DFT results

PBEsol+D3(BJ) run on Cs3H2F in Immm, orthorhombic, biaxial ε∥ = +1.5%, (001) plane finished: V/N = 27.6 Å³ per atom
r2SCAN run on Au3Sn6BiSb2 in C2/m, -1.5% uniaxial strain along [001] finished: V/N = 26.0 Å³ per atom
PBEsol+D3 run on LaAu2ZnGe in I-4m2, tetragonal finished: V/N = 20.1 Å³ per atom
WC run on Zr2TiZn in P4/mmm, tetragonal finished: V/N = 18.7 Å³ per atom
SG4 run on Sc3B4 in Immm finished: V/N = 11.7 Å³ per atom
PBEsol run on NbV2C in Cmcm finished: V/N = 11.6 Å³ per atom
r2SCAN run on ZrPtGe in F-43m, cubic, biaxial ε∥ = -1.5%, (001) plane finished: V/N = 19.3 Å³ per atom; vs lab value: unstrained ZrPtGe (Pnma): volume 16.91 Å³/atom (295 K, diffraction)
optB88-vdW run on GaSBr in Pmn21, orthorhombic finished: V/N = 26.0 Å³ per atom
SCAN run on Ni3Ga2Al in P4/mmm, tetragonal finished: V/N = 11.7 Å³ per atom
HSE06 run on V4NbGe4 in I4/m, tetragonal finished: V/N = 15.1 Å³ per atom
r2SCAN+SOC run on V2MoIr in Fm-3m, cubic finished: V/N = 13.9 Å³ per atom
PBEsol run on Fr2Au6Se3S in Cm, monoclinic finished: V/N = 30.1 Å³ per atom
rev-vdW-DF2 run on NS in P21/c, monoclinic, at 1.5 gigapascals finished: V/N = 15.5 Å³ per atom
PBEsol run on L12 NbIr3 finished: V/N = 14.6 Å³ per atom; vs lab value: volume 14.72 Å³/atom (diffraction)
LDA run on Pb4GeSn3 in Amm2 finished: V/N = 33.6 Å³ per atom
PBEsol run on Y2AlInO6 in Cm, -2% biaxial strain in the (100) plane finished: V/N = 12.4 Å³ per atom
r2SCAN run on RuAl in R-3m, rhombohedral finished: V/N = 13.3 Å³ per atom; vs lab value: RuAl (Pm-3m): volume 13.39 Å³/atom (diffraction)
HSE06 run on Cu2ZnSiSSe3 in Cm, monoclinic, biaxial ε∥ = +1.6%, (001) plane finished: V/N = 20.9 Å³ per atom
PBEsol run on MoPt4 in I4/m, tetragonal finished: V/N = 14.9 Å³ per atom
rSCAN run on K3H2Br in P-3m1, trigonal finished: V/N = 27.2 Å³ per atom
r2SCAN run on CdGa4P4Se in R3m, rhombohedral finished: V/N = 21.6 Å³ per atom
HSE06 run on KAgAsCl6 in C2, monoclinic finished: V/N = 30.6 Å³ per atom
r2SCAN run on TiWN in P31m finished: V/N = 12.0 Å³ per atom
PET-MAD-S 1.6 (machine-learned potential) run on MgCdSi2As4 in I-4, tetragonal, [110] axis strained uniaxially by +1.2% finished: V/N = 23.8 Å³ per atom
PET-MAD-S 1.6 (machine-learned potential) run on Ag2SnSeTe2 in Cmc21, orthorhombic finished: V/N = 31.7 Å³ per atom
PBEsol run on SiS2 in Pna21 finished: V/N = 21.5 Å³ per atom; vs lab value: SiS2 (I-42d): volume 21.34 Å³/atom (diffraction)
HSE06 run on CsAgCdO2 in C2/m finished: V/N = 21.1 Å³ per atom
PBEsol run on CaF2-type NiSi2 finished: V/N = 13.1 Å³ per atom; vs lab value: volume 13.17 Å³/atom (diffraction)
GAM run on TaNbAsP3 in P1 finished: V/N = 15.6 Å³ per atom
r2SCAN run on AcCuTeO6 in P312 finished: V/N = 13.9 Å³ per atom
SOGGA11 run on Hf4ZnGaO2 in P-6m2, hexagonal finished: V/N = 15.9 Å³ per atom
PBEsol run on ScInN2 in P-3m1, trigonal finished: V/N = 11.9 Å³ per atom